Q: What does GGA-PBEsol give for cubic BaZrO$_{3}$ (remark: without LO-TO splitting)?
A: The ω$_{max}$(Γ) is 500 cm-1.
Measurements on it find a highest zone-centre phonon of 516 cm⁻¹ (cubic perovskite, single crystal, infrared reflectivity with Kramers-Kronig analysis).